Task: estimate the LDA+U result for CsNiCl3-type CdCsBr3.
Answer: V/N 31.1 Å3/atom
In experiments on CdCsBr3 (P63mc), the volume is 34.87 Å³/atom (293 K, diffraction).

Task: estimate the DFT (r2SCAN) result for cubic InPd4Li (F-43m).
Answer: average DOS within approximately ±0.4 eV of the Fermi level 0.583 states/eV per atom

Q: What does DFT-PBEsol give for orthorhombic Mn2WCrO8 (Amm2) (superlattice period 1 + 1)?
A: The maximum local spin moment is 3.854 μB.

Task: estimate the DFT (r2SCAN) result for hexagonal CuNiNa2As2 (P-6m2).
Answer: ΔEf -0.28 eV per atom

Q: What does SevenNet-0 (machine-learned potential) give for tetragonal SnNi2La2SiN2 (P4mm) (superlattice period 1 + 1)?
A: The ΔEf is -0.81 eV per atom.

Task: estimate the hybrid DFT (HSE06) result for cubic Cu3AsS4 (P-43m).
Answer: average DOS within approximately ±0.4 eV of the Fermi level 0.149 states/eV per atom

Task: estimate the MACE-MPA-0 (machine-learned potential) result for TiNbCu4Al2 (P4/mmm) (1 + 1 superlattice).
Answer: ΔEf -0.17 eV per atom

Task: estimate the WC result for Fe2Co4AlGa (P4/mmm) (1 + 1 superlattice).
Answer: theoretical energy gap 0.00 eV

Task: estimate the DFT (LDA) result for trigonal Sn2CaSe3 (P-3m1).
Answer: ΔEf -0.96 eV per atom

Task: estimate the DFT (LDA) result for rhombohedral GeHfO3 (R3m) (remark: doubtful: it includes the strain energy of another functional's geometry).
Answer: ΔEf -2.77 eV per atom

Q: What does DFT-PBEsol give for orthorhombic WZr2SiGe (Pmc21) (superlattice period 2 + 2)?
A: The average DOS within approximately ±0.4 eV of the Fermi level is 0.363 states/eV per atom.

Q: What does DFT (LDA) give for Ga2Bi2SeS (Cm) (1 + 1 superlattice)?
A: The theoretical energy gap is 0.19 eV.